First-principles data

[MACE-MPA-0+D3(BJ) (machine-learned potential)] H2Sb2ZrO6 (P-3m1): heat of formation = -1.47 eV per atom
[rev-vdW-DF2] orthorhombic Ga2B2N3P (#25): heat of formation = -0.09 eV per atom
[MACE-MPA-0 (machine-learned potential)] monoclinic HfGe3Si2N8 (#6): heat of formation = -0.64 eV per atom
[PBEsol] Sb3Ga3N4As2 (P3m1): heat of formation = 0.27 eV per atom
[SevenNet-0 (machine-learned potential)] hexagonal Ti2Mo2C3Si (#194): heat of formation = -0.50 eV per atom
[SevenNet-l3i5 (machine-learned potential)] rhombohedral Sc2AlN3 (#146): heat of formation = -1.57 eV per atom
[PBE+D3(BJ)] hexagonal zinc tin nitride (ZnSnN2) (#187): heat of formation = 0.73 eV per atom
[PBEsol] KScSn2O6 (P4/mmm): heat of formation = -1.94 eV per atom
[SevenNet-l3i5 (machine-learned potential)] triclinic AgPbF6 (#2): heat of formation = -1.66 eV per atom
[PBE] orthorhombic Ho5Mn2B2C5 (#65): heat of formation = -0.21 eV per atom
[PW91] γ-trigermanium tetranitride (remark: doubtful: it includes the strain energy of another functional's geometry): heat of formation = 0.08 eV per atom [experiment: Ge3N4 (phase not stated): formation enthalpy -65.27 kJ/mol (298 K)]
[PBEsol] AlVO2Se2 (Cmmm): heat of formation = -1.38 eV per atom
[PET-OMat-S (machine-learned potential)] Al4NPSb2 (R3m): heat of formation = -0.17 eV per atom
[rev-vdW-DF2] rhombohedral AuFeOS (#160): heat of formation = -0.47 eV per atom
[PBE] tetragonal Fe3PtCo (#99) (remark: doubtful: it includes the strain energy of another functional's geometry): heat of formation = -0.08 eV per atom
[PET-OMat-S (machine-learned potential)] YIn3N4 (Pmmm): heat of formation = -0.26 eV per atom
[LDA] tetragonal Sr2MnFeO6 (#123) (remark: doubtful: it includes the strain energy of another functional's geometry): heat of formation = -2.44 eV per atom
[BLYP] hexagonal Mg2Zn (#187) (remark: doubtful: it includes the strain energy of another functional's geometry): heat of formation = -0.04 eV per atom
[LDA] TaNbP2 (Imm2), Imm2 order with 33% unlike pairs: heat of formation = -1.08 eV per atom
[SevenNet-0 (machine-learned potential)] cubic Mg3GaN (#221): heat of formation = -0.39 eV per atom
[SevenNet-l3i5 (machine-learned potential)] rutile germanium(IV) oxide (#136): heat of formation = -1.61 eV per atom [experiment: formation enthalpy -580.1 kJ/mol, or -2.004 eV/atom (298.15 K)]
[PBEsol] ScMn2AlC (P4/mmm), spins ferromagnetic: heat of formation = -0.23 eV per atom
[PBEsol+D3(BJ)] orthorhombic ordered In0.75Ga0.25P0.5As0.5 (#25) (remark: doubtful: it includes the strain energy of another functional's geometry): heat of formation = -0.16 eV per atom
[SevenNet-l3i5 (machine-learned potential)] rhombohedral Pd3Bi2Te2 (#166): heat of formation = -0.30 eV per atom
[PBE+D3(BJ)] hexagonal SbNbBi2I2 (#187): heat of formation = 0.04 eV per atom
[MACE-MPA-0 (machine-learned potential)] trigonal HfZrTiN3 (#156): heat of formation = -1.76 eV per atom
[WC] tetragonal AgY2Ge2 (#127) (remark: doubtful: it includes the strain energy of another functional's geometry): heat of formation = -0.78 eV per atom
[r2SCAN] orthorhombic Mg2ScTa (#25) (remark: doubtful: it includes the strain energy of another functional's geometry): heat of formation = 0.28 eV per atom
[PBEsol] beta-quartz silicon(IV) oxide (remark: doubtful: it includes the strain energy of another functional's geometry): heat of formation = -2.75 eV per atom [experiment: SiO2 (phase not stated): formation enthalpy -910.7 kJ/mol (298 K)]
[PBEsol] YScAs2 (P4/mmm): heat of formation = -1.45 eV per atom
[PBE+U] Rb3LiV2O7 (C2221): heat of formation = -2.40 eV per atom
[PBE+U] monoclinic EuPtGa4 (#11): heat of formation = -0.59 eV per atom